Computed values

When trititanium aluminide (space group P6₃/mmc) is calculated with PBEsol with the coupling to phonons, the γ is 5.45 mJ/(mol K²).
When MnPd4 (space group I4/m) (double counting: fixed, bands: pbesol, kelvin: 600) is calculated with PBEsol+DMFT at 600 K with a fixed double counting, paramagnetic, with an assumed rate for phonons (remark: with mostly assumed scattering), the ρ (paramagnetic, DMFT, T = 600 K) is 44 μΩ·cm and the DMFT thermopower in the paramagnetic state at 600 K is -54.2 uV/K.
When InGaN2 (space group Pmc21) is calculated with HSE06, the calculated band-gap energy is 1.63 eV. Measurements on In0.5Ga0.5N (alloy, wurtzite, P63mc) find a band gap of 1.75 eV (film, 295 K, optical absorption).
When MnGa2O4 (space group Imma) is calculated with r2SCAN+U, the crystal density is 5.74 g/cm3 and the energy relative to competing phases is 66 meV atom⁻¹.
We ran r²SCAN on barium zinc sulfide (Ba₂ZnS₃) (space group Pnma) and found that its lattice thermal conductivity κa at 300 K from r2SCAN BTE calculations is 1.86 W/m-K, its lattice thermal cond. κ_latt ∥ b (T = 300 K, r2SCAN, Boltzmann eq.) is 2.14 W/m-K, its lattice contribution to the c-axis thermal conductivity at 300 K from Boltzmann transport theory at the r2SCAN level is 1.55 W/m-K, its Λ at κ_cum/κL = 0.5 (r2SCAN phonon BTE, 300 K) is 28.6 nm, its Tr(κL)/3 of the isotopically pure material at 300 K (BTE, r2SCAN functional) is 1.86 W/m-K and its 4ph scattering rate Γ_4ph normalised by the total rate for heat-carrying modes at 300 K (BTE with r2SCAN force constants) is 4.5 %.
When the Ho-Sc-Os compound HoScOs (space group Pnma) is calculated with r2SCAN with the coupling to phonons, the Sommerfeld constant γ from r2SCAN is 2.09 mJ/(mol K²).
When the (110) surface of V4O7 (space group P-1) is calculated with r²SCAN, the specific surface energy is 1.16 J/m2.
When rock-salt VC (space group Fm-3m) is calculated with a calculation of the electrons' pair interaction (RPA screening on LDA's bands), the Coulomb parameter μ is 0.32.
When Si2Te (space group Pmmn) is calculated with vdW-DF-cx, the monolayer ionization potential is 4.01 eV, the vacuum-level shift from one side of a freestanding layer to the other is 0.00 eV, the calculated bandgap difference ΔEg (isolated layer minus bulk crystal) is 0.00 eV, the areal magnetization of an isolated monolayer is 0 μB per nm² and the energy of exfoliation is 33.3 meV Å⁻².
When titanium tantalum carbide (Ti₄TaC₄) (space group I4/m) is calculated with r²SCAN, the hyperbolic bandwidth is 0.00 eV, the CIELAB chroma is 8, the CIE 1976 lightness (L*) is 77, the red–green coordinate a* is 2, the CIELAB yellow-blue coordinate b* is 8 and the lowest principal plasma energy is 3.28 eV.
We ran r2SCAN+rVV10 on copper gallium telluride (Cu₃GaTe₄) (space group I4̄2m) and found that its E_f is -0.19 eV/atom.
When Na₃TeF (space group Pm3̄m) (temperature: 900, bands: hse06, carriers: electrons, doping: 19) is calculated with AMSET without the carriers' screening of phonons (r2SCAN's bands fitted to HSE06's, without spin-orbit coupling), the electron mobility at 900 K (AMSET) is 12 cm2/V·s, the AMSET electron mobility along the second-best axis at 900 K is 12 cm2/V·s, the POP share of the total electron scattering rate at 900 K (pure crystal) is 98 %, the intrinsic electron–polar-phonon scattering rate at 900 K is 487.4 per ps, the μe (n = 10¹⁹ cm⁻³, 900 K, AMSET) is 11 cm2/V·s and the AMSET n-type conductivity at 900 K for n = 10¹⁹ cm⁻³ is 18 S/cm.
We ran r2SCAN, for the best-conducting or the mean polarisation on the Ti-Cu-Bi compound Ti₅CuBi₃ (space group P6₃/mcm) (remark: above a zero of ε1 at 1.53 eV that is too damped to count) and found that its first plasmon energy Ep (best-conducting or mean polarisation) is 16.54 eV.
We ran HSE06 on scandium indium sulfide (ScInS₃) (space group Cmc2₁) and found that its calculated band-gap energy is 2.65 eV.
When gallium tin telluride (Ga₂SnTe) (space group I4̄2d) is calculated with r2SCAN+rVV10, the E_f is -0.17 eV/atom.
When dysprosium magnesium sulfide (Dy₄MgS₇) (space group Cm) is calculated with r²SCAN (remark: 4f moments left out), the net spin moment is 0.00 Bohr magnetons per atom.